When Mg3Pb4S7 [#166] is calculated with r2SCAN meta-GGA, the computed Eg^dir is 1.251 eV.
When CsPbSb [#156] is calculated with PET-MAD-S 1.6 (machine-learned potential), the max. Γ phonon freq. (computed cell) is 134.8 1/cm.
When TaMoPt4 [Pmmm] is calculated with DFT (PBEsol), the compression modulus is 295 GPa.
We ran r2SCAN meta-GGA on IrPdO2 [#166] and found that its resistivity ρ at 300 K is 22.8 μΩ-cm.
We ran rigid-ion Morse (force field) on SnGeO4 [#119] (+2% biaxial strain in the (001) plane) and found that its atomic volume is 11.9 A^3/atom.
When La2Co5PtAl4 [Cmmm] is calculated with r2SCAN meta-GGA, the total magnetic moment per atom is 0.29 μB per atom.
We ran r2SCAN meta-GGA on germanium disulfide [#43] and found that its atomic volume is 27.8 A^3/atom. Experimentally, it has a volume of 24.82 Å³/atom (diffraction).
We ran DFT (PBEsol) on LaAuSi [#119] and found that its basal-plane ρλ is 17.14 10⁻¹⁶ Ω m², its νH is 0.350, its longitudinal wave velocity of the polycrystalline aggregate is 4.015 km/s, its aggregate shear-wave velocity VS is 1.928 km/s and its Debye temperature (elastic) is 227.9 K.
We ran HSE06 hybrid DFT on SnTaNbO6 [#8] (-1% biaxial strain in the (001) plane) (remark: doubtful: two programs disagree under PBEsol) and found that its maximum distance from Sn to its first-shell neighbors is 3.064 angstrom.
We ran PET-MAD-S 1.6+D3(BJ) (machine-learned potential) on PbSi4C5 [I-4m2] and found that its compression modulus is 191 GPa.
We ran DD-r2SCANH+SOC on RbLiCl2 [P4/nmm] (+1.6% uniaxial strain along [001]) and found that its computed band-gap energy is 8.31 eV.
When MoCo2 [#71] (+2% biaxial strain in the (001) plane) is calculated with r2SCAN+rVV10, the total magnetic moment per atom is 0.84 μB per atom.
We ran HSE06 hybrid DFT on BaAg2SnS2Se2 [C2] (-1% biaxial strain in the (001) plane) and found that its atomic volume is 26.9 A^3/atom.
When ZnO [F-43m] (+2.25% shear strain between [001] and [110]) is calculated with r2SCAN meta-GGA, the avg. NN distance rNN is 1.976 angstrom, the shortest bond length from Zn to its first coordination sphere is 1.976 angstrom and the maximum distance from Zn to its first-shell neighbors is 1.977 angstrom.
When bismuth indate [#62] is calculated with MACE-MPA-0 (machine-learned potential), the atomic volume is 14.2 A^3/atom. In the lab, BiInO3 (Pnma) shows a volume of 13.99 Å³/atom (diffraction).
We ran DFT (PBEsol) on Ca2CdNSb [#123] and found that its compression modulus is 68 GPa.
When Cu2GeS2Se [Imm2] (+1% biaxial strain in the (001) plane) is calculated with M11-L, the N(E) within ~0.2 eV of EF is 0.045 states/eV per atom.
We ran rVV10 on Ag2HgGeS3Te [#8] and found that its computed band-gap energy is 0.00 eV.
When Fr4Na4Te3Se [#107] (+2% uniaxial strain along [110]) is calculated with PET-MAD-S 1.6 (machine-learned potential), the lowest Γ-point phonon frequency excluding acoustic modes (imaginary reported as negative) is 19.69 1/cm.
When LaPdAs [#109] is calculated with HISS, the computed band-gap energy is 0.00 eV.
When BaPtZnIn [R3m] (+1.5% uniaxial strain along [0001], other dimensions held) is calculated with HSE06 hybrid DFT, the N(E) within ~0.2 eV of EF is 0.444 states/eV per atom and the mean carrier speed at the Fermi energy is 5.336 10⁵ m/s.
When Ag4SrAs2 [#166] is calculated with DFT (PBEsol) (remark: without LO-TO splitting), the highest-frequency Γ mode without LO–TO splitting is 159 1/cm.
We ran PET-OMAD-S (machine-learned potential) on Sc3Al2N5 [Immm] and found that its atomic volume is 10.1 A^3/atom.
When Mo6GeSi [Pm-3] is calculated with HSE06 hybrid DFT, the lowest Γ-point phonon frequency excluding acoustic modes (imaginary reported as negative) is 144.2 1/cm.